According to r²SCAN, TaAlO4 (C2/m) (-1.5% uniaxial strain along [010]) has a volume of 12 Å^3/atom. Measurements on unstrained TaAlO4 (C2/m) find a volume of 11.73 Å³/atom (diffraction).